AcF2I [P-3m1] was studied in MACE-MPA-0+D3(BJ) (machine-learned potential), where its average volume per atom equals 23.3 Å³/atom.

Cu2HgSiSSe3 [Cm] was studied in GGA-PBEsol, where its average volume per atom equals 21.2 Å³/atom.

ordered Ta0.5Nb0.5N [Pmc21] was studied in OFR2, where its average volume per atom equals 12.8 Å³/atom.

Within GGA-PBEsol, ordered Ge0.5Si0.5O2 [Cmmm] (4 GPa) is found to have an average volume per atom of 8.5 Å³/atom.

Within r²SCAN, PbS [F-43m] is found to have an average volume per atom of 36.0 Å³/atom. When PbS (Fm-3m) is measured, the volume is 26.06 Å³/atom (250 K, diffraction).

Within PET-MAD-S 1.6 (machine-learned potential), Rb2ThSnS4 [P2/m] is found to have an average volume per atom of 29.7 Å³/atom.

ordered ScAgAl0.75Ga0.25 [Imm2] was studied in r²SCAN+rVV10, where its average volume per atom equals 18.5 Å³/atom.

Within r²SCAN-L, CaF2-type iron disilicide (+1% equibiaxial strain in (111)) is found to have an average volume per atom of 12.9 Å³/atom. In the lab, unstrained FeSi2 (P4/mmm) shows a volume of 12.88 Å³/atom (diffraction).

Within r²SCAN, CaTaO3 [Imma] is found to have an average volume per atom of 12.3 Å³/atom.

Within SevenNet-0 (machine-learned potential), Ge2BiSbSe5 [Cm] (-0.5% [100] uniaxial strain) is found to have an average volume per atom of 28.1 Å³/atom.

Within rev-vdW-DF2, Cs2RbAlCl6 [Fm-3m] is found to have an average volume per atom of 31.7 Å³/atom.

Within rVV10, Sn3Se4Te2 [P-3m1] (remark: doubtful: two programs disagree under rVV10) is found to have an average volume per atom of 28.7 Å³/atom.

NiAs-type scandium monotelluride (-2% [1-100] uniaxial strain) was studied in HISS, where its average volume per atom equals 25.2 Å³/atom.

Within LDA, LiYS2 [R-3m] is found to have an average volume per atom of 19.0 Å³/atom.

ordered Ga0.8Al0.2P0.6As0.4 [R3m] (+1.5% equibiaxial strain in (10-10)) was studied in MACE-MPA-0+D3(BJ) (machine-learned potential), where its average volume per atom equals 21.6 Å³/atom.

B3NP2 [Imm2] was studied in MACE-MPA-0 (machine-learned potential), where its average volume per atom equals 10.1 Å³/atom.

Within r²SCAN+D4, Ba2MgP2 [Cmc21] is found to have an average volume per atom of 30.4 Å³/atom.

Within PET-OMat-S (machine-learned potential), MnRhPtSn [F-43m] is found to have an average volume per atom of 16.1 Å³/atom.

Within GGA-PBEsol, Pd2PtAl [P4/mmm] is found to have an average volume per atom of 14.3 Å³/atom.

Within PET-OMat-S (machine-learned potential), Zn7S3SeTe3 [R3m] is found to have an average volume per atom of 24.6 Å³/atom.

LiThNSe [R-3m] was studied in r²SCAN, where its average volume per atom equals 19.1 Å³/atom.

Within PET-OMat-S+D3(BJ) (machine-learned potential), half-Heusler TiCoAs [F-43m] (at 12 GPa) is found to have an average volume per atom of 13.3 Å³/atom.

PdPt5Ag2 [Immm] (-0.8% uniaxial strain along [001]) was studied in EAM (force field), where its average volume per atom equals 15.0 Å³/atom.

ScAlCO [P63mc] (-1.6% uniaxial strain along [1-100]) was studied in GGA-PBEsol, where its average volume per atom equals 11.4 Å³/atom. Experiment gives unstrained ScAlCO (R-3m) a volume of 11.55 Å³/atom (293 K, diffraction).